Calculated properties

Within LDA, neutral Ge_i in trigonal MgGeNSb (P3m1, #156) (vs. pure elements, 36 atoms/cell) (remark: doubtful: it includes the strain energy of another functional's geometry) is found to have a formation energy of 0.6 eV.

Within PBE+D3(BJ), 1T-TiSe2 (P-3m1) is found to have a volume of 21 Å³/atom. Measurements on it find a volume of 21.80 Å³/atom (diffraction).